trigonal barium magnesium bismuth hydride BaMgBiH in P3m1, Vac_Bi× center, 32-atom host supercell; DFT-PBEsol; max. atomic spin moment ms: 0.020 μ_B
trigonal barium indium chromium fluoride BaInCrF6 in P3m1, Hg_In center, 1 out of 6; DFT (r2SCAN); max. atomic spin moment ms: 2.535 μ_B
monoclinic Mn2Cl2BrI in Cm; r2SCAN+rVV10; max. atomic spin moment ms: 4.577 μ_B
cesium rhodium nickel sulfide Cs2Rh2NiS4, film, in (110) orientation,, about 8 Å thick, orientation given in the ordered crystal's axes, with tellurium in place of the outermost sulfur; hybrid DFT (HSE06); max. atomic spin moment ms: 0.670 μ_B
tetragonal intermetallic FeIrPt6 in I4/mmm, (100) facet, t_film = 3.9 Å; DFT (r2SCAN) (remark: doubtful: the result may have an error that comes from the set-up or the analysis); max. atomic spin moment ms: 3.527 μ_B
rhombohedral YHBrI in R3m, Y_i× center, 28-atom host supercell; r2SCAN+D3(BJ) (remark: doubtful); max. atomic spin moment ms: 0.756 μ_B
Sr2MnO3Cl in P4/nmm, (100) surface, 3.9 Å film; hybrid DFT (HSE06) (remark: doubtful: the result may have an error that comes from the set-up or the analysis); max. atomic spin moment ms: 3.370 μ_B
orthorhombic sodium nickel oxide NaNiO2 in Pmmn, (100) facet, t_film = 11.2 Å; hybrid DFT (HSE06); max. atomic spin moment ms: 1.592 μ_B
Mg2PbMnO6 in R3; r2SCAN+rVV10; max. atomic spin moment ms: 2.647 μ_B
trigonal LuH3, Vac_H× center (next to 6 H and 3 Lu), 24-atom host supercell; DFT-PBEsol; max. atomic spin moment ms: 0.053 μ_B
monoclinic scandium nickel fluoride ScNiF5 in C2/c; DFT-PBEsol (remark: not the ground state); max. atomic spin moment ms: 1.687 μ_B
trigonal silver chromium titanium selenide Ag2Cr2TiSe6 in P-31m, (10-11) facet, t_film = 8.3 Å; DFT (r2SCAN); max. atomic spin moment ms: 3.067 μ_B
rhombohedral lithium tantalum oxide Li7TaO6 in R3, Si_Li center (site 3 of 3), 3.57% Si doping; WC (remark: doubtful: differences from other cells or methods may come from unequal k-meshes, smearings or other settings); max. atomic spin moment ms: 0.577 μ_B
tetragonal intermetallic Np2Pd2In in P4/mbm, Ga_In center, 1 out of 6; rVV10 (remark: not the ground state); max. atomic spin moment ms: 3.423 μ_B
orthorhombic titanium vanadium oxide TiVO4 in Imm2, (010) facet, t_film = 7.5 Å; DFT (r2SCAN); max. atomic spin moment ms: 0.825 μ_B
rhombohedral titanium chromium nitride Ti4CrN5 in R-3m; hybrid DFT (HSE06); max. atomic spin moment ms: 2.396 μ_B
rhombohedral calcium rhodium iron oxide Ca3RhFeO6 in R-3c; DFT-PBEsol; max. atomic spin moment ms: 3.764 μ_B
orthorhombic strontium ruthenium oxide SrRuO3 in Imma; hybrid DFT (HSE06); max. atomic spin moment ms: 1.447 μ_B; vs expt.: SrRuO3 (Pnma): ordered moment 1.4 μB (for Ru, neutron powder diffraction)
rhombohedral manganese platinum oxide MnPt3O8 in R-3m, two-dimensional crystal, 1L; hybrid DFT (HSE06) (remark: not the ground state); max. atomic spin moment ms: 2.917 μ_B
orthorhombic vanadium chromium gallium selenide V2Cr2GaSe8 in Imm2, (110) facet, t_film = 5.0 Å; DFT-PBEsol; max. atomic spin moment ms: 2.205 μ_B
tetragonal NpOS in P4/nmm; PBEsol+SOC; max. atomic spin moment ms: 2.744 μ_B; maximum absolute site-resolved orbital moment m_orb: 2.472 μ_B
rhombohedral magnesium iron tantalum oxide Mg2FeTaO6 in R3; DFT (r2SCAN) (remark: not the ground state); max. atomic spin moment ms: 3.996 μ_B
MnZrS3 in P21/m, (100) surface, 13.9 Å film; hybrid DFT (HSE06); max. atomic spin moment ms: 4.466 μ_B
tetragonal intermetallic FeBi2 in I4/mcm, (101) facet, t_film = 10.9 Å; HSE12 (remark: doubtful: the result may have an error that comes from the set-up or the analysis); max. atomic spin moment ms: 3.171 μ_B
RbCrVCl6 in P312, (11-20) surface, 12.4 Å film; r2SCAN+rVV10; max. atomic spin moment ms: 3.167 μ_B
tetragonal vanadium molybdenum tungsten oxide V2MoWO10 in P-4; hybrid DFT (HSE06) (remark: doubtful); max. atomic spin moment ms: 0.988 μ_B
monoclinic GeCu2O4 in C2/c; PBEsol+SOC; max. atomic spin moment ms: 0.545 μ_B; maximum absolute site-resolved orbital moment m_orb: 0.033 μ_B; vs expt.: GeCu2O4 (I41/amd): ordered moment 0.89 μB (for Cu, 2 K, neutron powder diffraction)
trigonal rubidium magnesium chromium fluoride RbMgCrF6 in P312, (11-20) facet, t_film = 7.8 Å; DFT-PBEsol; max. atomic spin moment ms: 2.503 μ_B
rhombohedral manganese iron tantalum oxide Mn2FeTaO6 in R3; r2SCAN+rVV10; max. atomic spin moment ms: 4.278 μ_B
weberite Na2NiCrF7; hybrid DFT (HSE06); max. atomic spin moment ms: 2.401 μ_B
K2Cu3Ge5O14 in P-1; TM; max. atomic spin moment ms: 0.644 μ_B
sigma-Ni2P2O7, (010) facet, t_film = 14.7 Å; r2SCAN+rVV10 (remark: not the ground state); max. atomic spin moment ms: 1.732 μ_B